First-principles data

Formula; Space group; Case; Functional; Remark; Result; observed
Pb2ZrRuO6; Pmm2; -; SevenNet-l3i5 (machine-learned potential); -; V/N 14.2 Å³/atom; -
ordered InCl0.5Br0.5; No. 166; -; WC; -; formation enthalpy -0.84 eV per atom; -
MoGeSi; Fdd2; -; r2SCAN meta-GGA; -; formation enthalpy -0.15 eV per atom; -
MgZnAl4O8; Cm; -; SevenNet-l3i5 (machine-learned potential); -; "Hill shear modulus 66.33 GPa; Young's modulus E in the Hill approximation 177.8 GPa; VRH Poisson's ratio 0.340; aggregate compressional wave velocity VP 8.438 km s⁻¹; transverse sound velocity vt of the polycrystalline aggregate 4.154 km s⁻¹; Debye temperature from elastic constants 643.5 K"; -
HfTiCN; No. 160; -; DFT (PBEsol); -; "crystal density 9.761 g/cc; average distance from each atom to its closest neighbor 2.184 angstrom; unit-cell parameter a 3.132 angstrom; unit-cell parameter c 30.33 angstrom; mean distance d_avg of the 6 nearest atoms from the Ti site 2.183 angstrom"; -
tetradymite-type Sb2SeTe2; -; -0.8% biaxial strain in the (0001) plane; PET-OMat-S+D3(BJ) (machine-learned potential); -; frequency of the lowest Γ-point optical mode (negative values denote imaginary frequencies) 46.95 cm^-1; -
rutile HfO2; P42/mnm; -; DFT (PBEsol); doubtful: it includes the strain energy of another functional's geometry; formation enthalpy -3.64 eV per atom; HfO2 (monoclinic, P21/c): formation enthalpy = -1144.7 kJ/mol (298 K)
ZnNS3; No. 12; -; PBE+D3(BJ); -; formation enthalpy 0.07 eV per atom; -
Au10InBi; No. 5; -; DFT (PBE); -; V/N 19.6 Å³/atom; -
BaSrCuO3; No. 44; -; AM05; -; theoretical band gap 0.00 eV; -
anti-La2O3-type Mg3Sb2; -; -; PET-OMAD-S (machine-learned potential); -; formation enthalpy -0.38 eV per atom; formation enthalpy = -300 kJ/mol (hexagonal, 298 K)
Li2Ni3Ga; R-3m; -1% biaxial strain in the (10-10) plane; PET-OMat-S (machine-learned potential); -; V/N 12.9 Å³/atom; -
ZrWN2; No. 166; -; DFT (PBE); -; formation enthalpy -0.79 eV per atom; -
LiCa3MgB3N6; No. 166; +2.4% biaxial strain in the (0001) plane; HSE06 hybrid DFT; -; theoretical minimum direct band gap 3.670 eV; -
BeMg3Hg3S7; No. 160; -; DFT-LDA; -; "unit-cell parameter a 3.946 angstrom; unit-cell parameter c 68.52 angstrom; crystal density 4.897 g/cc; average distance from each atom to its closest neighbor 2.374 angstrom; shortest center-to-vertex distance in the S coordination polyhedron 2.056 angstrom; maximum first-shell bond length around sulfur 2.507 angstrom"; -
ZrGeO4; P4/mmm; -; r2SCAN meta-GGA; without LO-TO splitting; highest-frequency Γ mode without LO–TO splitting 708 cm^-1; ZrGeO4 (I41/a): highest zone-centre phonon = 802 cm⁻¹ (powder, Raman spectroscopy)